Calculated properties

formula; symmetry; system; functional; remark; result; observed
Zr3GeO8; I-42m; -; r2SCAN; -; ε∞ (r2SCAN) 4.79; -
Sc5Sb3S; P63/mcm; -; r2SCAN; -; "elongation of the Wulff shape 1; equilibrium crystal shape (ECS) flatness 1.18; relative area of the most exposed facet family in the Wulff construction 55 %; weighted surface energy of the Wulff shape 0.94 J m-2; formation energy of a 5 nm nanoparticle -1.119 eV per atom; degree of sphericity of the equilibrium crystal habit 0.94"; -
CoNi₃Si₄ (011); Pm, no. 6; spin-paired calculation; r2SCAN; -; surface energy per unit area 1.84 J m-2; -
LaGeSbO6; P312; -; r2SCAN; -; total magnetic moment per atom 0.00 Bohr magnetons per atom; -
Zn8Si8Sb3As12P; C2; -; r2SCANh; -; ΔEf -0.24 eV per atom; -
CaGd2Te4; P2/m; -; HSE06; -; theoretical smallest valence-to-conduction band separation at the same k-point 1.29 eV; -
Ta3C; R-3m; (10-11) surface; r2SCAN; -; surface energy per unit area 2.95 J m-2; -
La₁₇Bi₆GaO₃₆; P1, no. 1; -; r2SCANh; -; theoretical band-gap energy 3.76 eV; -
Ru₃Rh₁₃; Amm2, no. 38; -; r2SCAN; -; "shear modulus G 175 GPa; elastic modulus (E) 437 GPa"; -
NbSe₅; P1̄, no. 2; -; r2SCAN+rVV10; -; V/N 25.0 A^3/atom; -
CuSbS₂; Pnma, no. 62; -; HSE06; -; "theoretical smallest valence-to-conduction band separation at the same k-point 1.63 eV; theoretical band gap with SOC 1.55 eV"; smallest direct gap = 1.6 eV (300 K, optical absorption), band gap = 1.5 eV (direct, p-type)
LaCd₃As₃; Cmcm, no. 63; elements: metals; r2SCAN; -; lowest antisite pair formation energy 1.64 eV; -
NbAl₃₁Sb₈As₂₄; R3m, no. 160; -; r2SCAN+rVV10; -; V/N 24.4 A^3/atom; -
Mg2GaPN4; Pmn21; -; r2SCAN+rVV10; -; "mass per unit volume 3.90 g/cm³; energy relative to the most stable decomposition products 35 meV/atom; cohesive energy (E_coh) 4.70 eV per atom"; -
Zr63Cu; Im-3m; -; r2SCAN; the magnetic order is undecided; total magnetic moment per atom 0.02 Bohr magnetons per atom; -
Hf₅Al₃C; P6₃/mcm, no. 193; -; r2SCAN; -; "elongation of the Wulff shape 1.07; equilibrium crystal shape (ECS) flatness 1; relative area of the most exposed facet family in the Wulff construction 32 %; weighted surface energy of the Wulff shape 2.00 J m-2; formation energy of a 5 nm nanoparticle -0.246 eV per atom; degree of sphericity of the equilibrium crystal habit 0.97"; -
BaCdPF; P4/nmm; carriers: holes; HSE06; -; "non-SOC HSE06 hole mass mh along the lowest-mass direction 0.43 m₀; assured hole density-of-states effective mass (HSE06, without SOC) 2.70 m₀; p-type Fermi surface complexity factor calculated with HSE06 neglecting spin–orbit interaction 8.6; assured hole Fermi surface complexity factor (HSE06, without SOC) 8.6; smallest same-k energy spacing of the two uppermost valence bands near the band edge in HSE06 without spin-orbit interaction 0.00 eV"; -
Pb8PdSn7Te16; Cm; -; r2SCAN; -; "mass per unit volume 7.15 g/cm³; energy relative to the most stable decomposition products 54 meV/atom; cohesive energy (E_coh) 3.02 eV per atom; DOS(EF) 0.13 per eV per atom"; -
ZrTi₅N₆; C2/m, no. 12; -; r2SCAN; -; V/N 9.9 A^3/atom; -
BaPt₃Ga₂; P6/mmm, no. 191; -; LDA; -; "shear modulus G 63 GPa; elastic modulus (E) 166 GPa"; -
Gd₃AlTa₁₂O₃₆; Cm, no. 8; -; r2SCAN; -; V/N 12.5 A^3/atom; -
CoNi3Ge4; Pm; -; r2SCAN; -; theoretical band-gap energy 0.00 eV; -
4H-BaMnO₃; -; -; r2SCAN; -; "largest local moment 2.42 μB; saturation magnetisation μ_0M_s 0.00 T; lowest energy among non-FM spin configurations, referenced to FM -88 meV per magnetic atom"; BaMnO3 (P63cm): ordered moment = 1.31 μB (for Mn, at 1.7 K, by neutron diffraction, on a powder)
Li₂AuSb; F4̄3m, no. 216; compare: elements; RPBE; -; "V0 (RPBE) 18.63 A^3/atom; energy of formation E_f at the RPBE level -0.524 eV per atom"; volume = 16.71 Å³/atom (diffraction)
MnSn(PO₄)₂; P2₁/m, no. 11; -; HSE06; -; V/N 12.6 A^3/atom; -
Sc₄Ni₃Ru; P4/mmm, no. 123; -; r2SCAN; -; "shear modulus G 51 GPa; elastic modulus (E) 135 GPa"; -
CaCu₂In (001); Pmma, no. 51; -; r2SCAN; on (001), C next to In, H to Ca and In; r2SCAN dissociative adsorption energy of CH₄ (adjacent fragments) 0.47 eV; -
CaSc₂O₄; Pnma, no. 62; -; HSE06; -; theoretical band-gap energy 5.25 eV; -
LaLuTe6; Amm2; -; r2SCAN+rVV10; -; total magnetic moment per atom 0.00 Bohr magnetons per atom; -
Ti₃Re₂Cd (001); P4/mmm, no. 123; -; the study of adsorption in HSE06+D4 (starting from r2SCAN's structures); -; "OH adsorption energy (HSE06+D4) -1.67 eV; Cl adsorption energy (HSE06+D4) -2.33 eV; ΔΔE_ads(Cl − OH) with the D4-corrected HSE06 hybrid functional -0.66 eV"; -
CdAlSbS (112̄0); R3m, no. 160; -; the study of adsorption in HSE06+D4 (starting from r2SCAN+rVV10's structures); -; "O adsorption energy (HSE06+D4) -0.19 eV; S adsorption energy (HSE06+D4) -0.50 eV; E_ads(O) − E_ads(S) (HSE06+D4) 0.306 eV"; -
ScSi₂ (118); I4₁/amd, no. 141; -; r2SCAN; -; surface energy per unit area 1.25 J m-2; -